{"compound": "In4Ga3P5Bi2", "space_group": "R3m", "method": "PBEsol", "average volume per atom [Å³ per atom]": 21}
{"compound": "orthorhombic cesium rubidium nickel chloride CsRbNiCl5", "space_group": "Imm2", "method": "PBEsol", "maximum local spin moment [μ_B]": 0.644}
{"compound": "tetragonal Re-Fe-Pt-Ni compound Re4Fe2PtNi3", "space_group": "P4mm", "method": "rMS-RPBEl", "net magnetization [μB/atom]": 0.4}
{"compound": "trigonal TiMo2Si3C6", "space_group": "P3m1", "method": "LDA", "calculated energy gap [eV]": 0.0}
{"compound": "orthorhombic cadmium mercury sulfide Cd3Hg2S5", "space_group": "Imm2", "system": "biaxially strained by +0.75% in the (001) plane", "method": "HSE06", "calculated direct gap Eg,dir [eV]": 1.311, "energy difference ΔE with respect to the unstrained lattice [meV per atom]": 0.372, "direction-averaged in-plane stress σip (positive for tension) [GPa]": 0.359}
{"compound": "cubic scandium rhodium boride Sc2Rh6B", "space_group": "Fm-3m", "method": "vdW-DF2", "near-Fermi-level density of states (DOS, window half-width ≈ 0.2 eV) [states/eV per atom]": 0.680}
{"compound": "trigonal Rh-Au compound Rh2Au", "space_group": "P-3m1", "method": "PBEsol", "average volume per atom [Å³ per atom]": 15}
{"compound": "tetragonal Au-Ni-Bi compound Au6NiBi", "space_group": "P4/mmm", "method": "HSE06", "softest optical mode frequency at q = 0 (negative if unstable) [cm⁻¹]": 24.10}
{"compound": "monoclinic Ga2AlB2As5", "space_group": "Cm", "system": "biaxially strained by +1% in the (010) plane", "method": "r2SCAN", "largest B–ligand distance in the first coordination shell [angstrom]": 2.222, "strain perpendicular to the (010) plane [%]": -0.410}
{"compound": "CrAu2", "space_group": "I4/mmm", "system": "+2.4% uniaxial strain along [001]", "method": "r2SCAN+SOC", "near-Fermi-level density of states (DOS, window half-width ≈ 0.4 eV) [states/eV per atom]": 0.511, "maximum local spin moment [μ_B]": 3.715, "magnitude of the largest atomic orbital magnetic moment [μ_B]": 0.035}
{"compound": "rhombohedral mercury zinc sulfide Hg3Zn2S5", "space_group": "R3m", "system": "biaxially strained by -1% in the (11-20) plane", "method": "PBEsol", "energy difference ΔE with respect to the unstrained lattice [meV per atom]": 1.564, "direction-averaged in-plane stress σip (positive for tension) [GPa]": -1.029}
{"compound": "rhombohedral Ga4Al3P6As", "space_group": "R3m", "system": "biaxially strained by -0.5% in the (10-10) plane", "method": "PET-OMAD-S (machine-learned potential)", "average volume per atom [Å³ per atom]": 20}
{"compound": "trigonal cerium silver arsenide CeAg3As2", "space_group": "P-3m1", "method": "rMS-RPBEl", "average volume per atom [Å³ per atom]": 20}
{"compound": "vacancy-ordered double perovskite Rb2SeBr6", "space_group": "Fm-3m", "system": "+1.2% uniaxial strain along [111]", "method": "PBEsol", "remark": "doubtful", "harmonic average of the effective mass of holes over crystal directions [m0]": 1.003}
{"compound": "triclinic C3H6Cl6Si3", "space_group": "P-1", "system": "P = 1 GPa", "method": "HSE06+D3(BJ)", "remark": "doubtful: the cell isn't fully relaxed", "average volume per atom [Å³ per atom]": 15, "measured": "C3H6Cl6Si3 (P-1) at ambient pressure: volume 17.37 Å³/atom (293 K, diffraction)"}
{"compound": "trigonal Ti4Se7Te", "space_group": "P3m1", "method": "HSE06+D3(BJ)", "calculated energy gap [eV]": 0.0}
{"compound": "Sc10FeRu", "space_group": "P-1", "method": "PBEsol", "a-axis lattice constant [angstrom]": 5.746, "unit cell dimension b [angstrom]": 6.483, "length of lattice vector c [angstrom]": 7.704, "density [g cm⁻³]": 4.004, "mean NN distance [angstrom]": 2.740}
{"compound": "trigonal ScGe2InTe5", "space_group": "P3m1", "method": "rev-vdW-DF2", "calculated energy gap [eV]": 0.0}
{"compound": "orthorhombic Fe-Rh-Ni compound FeRhNi4", "space_group": "Amm2", "method": "PET-OMat-S (machine-learned potential)", "remark": "without LO-TO splitting", "maximum zone-center phonon frequency (no LO-TO splitting) [cm⁻¹]": 278}
{"compound": "orthorhombic Li2HgSiSe4", "space_group": "Pmn2_1", "method": "r2SCAN", "average volume per atom [Å³ per atom]": 24}
{"compound": "trigonal TiZr3S4Se4", "space_group": "P3m1", "method": "EV93", "calculated direct gap Eg,dir [eV]": 0.509}
{"compound": "rhombohedral CsLaSTe", "space_group": "R3m", "system": "biaxially strained by -1.2% in the (0001) plane", "method": "HSE06", "calculated energy gap [eV]": 2.2}
{"compound": "monoclinic Ga4Al3InAs6Sb2", "space_group": "Cm", "system": "[100] axis strained uniaxially by +2.4%", "method": "PBEsol", "energy difference ΔE with respect to the unstrained lattice [meV per atom]": 4.060, "stress along the uniaxial loading direction (positive for tension) [GPa]": 2.219}
{"compound": "SrAu4Bi4", "space_group": "I4/m", "method": "PBEsol+D3(BJ)", "near-Fermi-level density of states (DOS, window half-width ≈ 0.2 eV) [states/eV per atom]": 0.318}